With DFT-PBEsol, we obtain for Hf1 O4 Sn1 [P2₁/c] a computed minimum direct band gap of 2.545 eV.
With DFT-r2SCAN, we obtain for N2 Si1 Zn1 [R3m] ((0001) in-plane biaxial strain of -2.4%) an E_strained − E_unstrained of 17.48 meV/atom and a direction-averaged in-plane stress σip (positive for tension) of -11.20 GPa.
With DFT-PBEsol, we obtain for B1 In1 P2 [R3m] a density of states within about 0.2 eV of the Fermi energy of 0.056 states/eV per atom.
In experiments on unstrained ZrO2 (P42/nmc), the volume is 11.13 Å³/atom (diffraction). With RPBE, we obtain for tetragonal ZrO₂ ([001] axis strained uniaxially by +2.4%) an average volume per atom of 12.1 Å³ per atom.
With DFT-PBE, we obtain for Li1 Si1 Y1 [P6̄2m] (remark: doubtful) a density of states within about 0.2 eV of the Fermi energy of 0.102 states/eV per atom.
When unstrained SrCl2 (Fm-3m) is measured, the band gap is 7.5 eV. With GW (G0W0@LDA), we obtain for cubic SrCl₂ (in the unit cell of BaCl₂) a computed minimum direct band gap of 7.579 eV.
Measurements on unstrained ZnS (2H, P63mc) find a band gap of 3.91 eV (2 K, gap at Gamma). With HSE06@PBE, we obtain for wurtzite ZnS [P6₃mc] (under uniaxial strain of +2.4% in the [112̄0] direction, other dimensions fixed) a computed minimum direct band gap of 3.319 eV.
With PBE+SOC, we obtain for a nanosheet of Te2 W1 (biaxial strain ε∥ = -1.5%) a valence band maximum below the vacuum level of 4.36 eV.
Calculations on γ-TiCu ((001) in-plane biaxial strain of +2.25%) with DFT-PBEsol yield a density of states within about 0.2 eV of the Fermi energy of 0.605 states/eV per atom, an average electron speed at the Fermi level of 3.748 10⁵ m/s, an E_strained − E_unstrained of 6.743 meV/atom and a direction-averaged in-plane stress σip (positive for tension) of 4.117 GPa.
With DFT (LDA), we obtain for Li2ClI [R-3m] an ε(0) of 15.4.
With DFT-PBEsol, we obtain for a sheet of ZrTiSnS6 a CBM depth below vacuum of 5.62 eV.
With AM05, we obtain for alpha-B ([11̄00] axis strained uniaxially by +1.5%) an E_strained − E_unstrained of 2.127 meV/atom and a σ_uniaxial (tensile > 0) of 6.470 GPa.
With rVV10, we obtain for Br4 Pb1 Sn1 [P4/nmm] an average volume per atom of 31.2 Å³ per atom.
Measurements on unstrained BaTiO3 (P4mm) find a band gap of 3.3 eV. Calculations on tetragonal BaTiO₃ [P4mm] ([001] axis strained uniaxially by -3%) with DFT-PBE yield a computed E_gap of 1.76 eV.
Calculations on Sb2 Te3 [Pnma] ([001] axis strained uniaxially by +2.4%) with optB88-vdW yield a conduction-band effective mass of 0.22 m_e.
With PET-OMAD-S (machine-learned potential), we obtain for LiAgIn2Se4 [I-4] a lowest Γ-point phonon frequency excluding acoustic modes (imaginary reported as negative) of 43.29 cm⁻¹.